{"formula": "Au2Gd2Sn", "sg": "P4/mbm, tetragonal", "xc": "r2SCAN", "bulk modulus [GPa]": 87}
{"formula": "Nb2CH", "sg": "P3m1, trigonal", "xc": "r2SCAN", "bulk modulus [GPa]": 220}
{"formula": "C4N6", "sg": "Cmce, orthorhombic", "xc": "r2SCAN+rVV10", "O2 mass uptake (step 1) [%]": 96.9}
{"formula": "pyrite-type PtP2", "sg": "Pa-3", "xc": "r2SCAN", "E_f [eV/atom]": -0.8}
{"formula": "lutetium oxyselenide", "sg": "P-3m1, trigonal", "xc": "HSE06", "E_f [eV/atom]": -3.2}
{"formula": "NaAlSe2", "sg": "I-42d", "xc": "HSE06", "magnetic moment [μB/atom]": 0.0}
{"formula": "O6Pb2SrW", "sg": "R3, rhombohedral", "xc": "r2SCAN+rVV10", "E_f [eV/atom]": -2.2}
{"formula": "K2PdP2", "sg": "Cmcm", "measured": "volume 26.05 Å³/atom (diffraction)", "xc": "r2SCAN", "average volume per atom [Å³ per atom]": 26}
{"formula": "H4N2Zn", "sg": "I-42d, tetragonal", "measured": "H4N2Zn (phase not stated): density 2.13 g/cm³ (powder, 298 K, amorphous)", "xc": "PBE", "calculated density [g/cm³]": 2.20, "signed distance to the hull of all other phases (positive above) [meV atom⁻¹]": -48, "cohesion energy [eV/atom]": 3.26}
{"formula": "CaH3Mn", "sg": "Pm-3m, cubic", "xc": "r2SCAN", "E_f [eV/atom]": -0.3}
{"formula": "Mn2VZn", "sg": "Fm-3m, cubic", "xc": "r2SCAN", "average volume per atom [Å³ per atom]": 14}
{"formula": "La2S5Zr", "sg": "Pbam, orthorhombic", "xc": "r2SCAN+rVV10", "magnetic moment [μB/atom]": 0.0}